Computed values

Calculations on CdS in P63mc (+1% biaxial strain in the (10-10) plane, other dimensions held) with DFT (LDA) yield a me* of 0.09 mₑ. Experiment gives unstrained CdS (phase not stated) an electron mass of 0.2 m_e (isotropic).
Calculations on fcc Fe in Fm-3m with PET-OMat-S (machine-learned potential) (remark: not the ground state) yield a volume of 10.3 Å^3/atom. Experimentally, it has a volume of 11.58 Å³/atom (diffraction).
Calculations on CsCl-type CuZr with DFT-PBEsol yield a density of states within about 0.2 eV of the Fermi energy of 1.319 states/eV per atom, a Fermi-surface average of vF of 3.099 10⁵ m/s, an electron spin polarization in an energy window around EF of -3.99 % and a relative energy vs. the Cm polymorph of 36.69 meV atom⁻¹.
With SevenNet-l3i5 (machine-learned potential), we obtain for aluminum sulfide (Al2S3) in R-3c (+3% biaxial strain parallel to (0001)) (remark: without LO-TO splitting) a maximum zone-center phonon frequency (no LO-TO splitting) of 392 cm⁻¹.
With rev-vdW-DF2, we obtain for silica (SiO2) in I4_1/amd a hole conductivity effective mass (directional harmonic mean) of 2.491 mₑ.
With DFT-PBE, we obtain for Sr2RuSnO6 in P4/mmm a magnetic moment per atom of 0.19 μB/atom.
With PBE+D3(BJ), we obtain for Zr2I3Br3 in Pm a formation energy from the elements of -1.44 eV per atom.
Calculations on WMo3S8 in Cm (-2% uniaxial strain parallel to [010]) with PET-OMAD-S+D3(BJ) (machine-learned potential) yield a volume of 16.1 Å^3/atom.
Calculations on W2MoSi6 in C2/m (+0.5% biaxial strain parallel to (010)) with rev-vdW-DF2 yield a density of states within about 0.2 eV of the Fermi energy of 0.089 states/eV per atom.
Calculations on CrFeB in Fmmm (using the MoFeB cell parameters) with DFT-PBE yield a magnetic moment per atom of 0.00 μB/atom.
Calculations on Gd4GeSb7 in P1 with PBE+U yield a computed k-mesh bandgap (can be wider than the actual bandgap, values under 0.1 eV given as 0) of 0.00 eV.
With DFT (LDA), we obtain for PdNiGe2 in P2_1/m (+1.5% biaxial strain parallel to (001)) an a-axis lattice constant of 5.590 angstrom, a lattice parameter b of 3.519 angstrom, a c lattice constant of 5.831 angstrom, a calculated density of 8.988 g/cm3, an average distance from each atom to its closest neighbor of 2.376 angstrom and a shortest center-to-vertex distance in the Ni coordination polyhedron of 2.311 angstrom.
With DFT (LDA), we obtain for SbB3N4 in P-6m2 (on the lattice of AlB3N4) a computed band gap of 0.00 eV.
Calculations on Ca3ZrSn2O9 in Cmmm with DFT-PBE yield a calculated density of 4.774 g/cm3, an average distance from each atom to its closest neighbor of 2.149 angstrom, an a-axis lattice constant of 5.771 angstrom, a lattice parameter b of 17.45 angstrom, a c lattice constant of 4.097 angstrom and a mean Ca-site bond distance (CN = 12) of 2.900 angstrom.
Calculations on SnSi11 in P3m1 ((0001) in-plane biaxial strain of -2.25%, no out-of-plane cell relaxation) with PET-OMat-S (machine-learned potential) yield an energy difference ΔE with respect to the unstrained lattice of 14.05 meV atom⁻¹ and an avg. in-plane stress (+ = tension) of -4.934 GPa.
With DFT-PBE, we obtain for Hf4ZrC2N3 in Imm2 (-3% biaxial strain parallel to (001)) a maximum first-shell N–neighbour separation r_max of 2.330 angstrom and a strain component in the direction normal to (001) of 1.906 %.